DFT results

r2SCAN+D3(BJ) gives C₁₈H₈N₄O₂ (C2/m) (under an applied pressure of 0.5 GPa) an average volume per atom of 9.3 Å³ per atom. Measurements on C18H8N4O2 (C2/m) at ambient pressure find a volume of 10.04 Å³/atom (296 K, diffraction).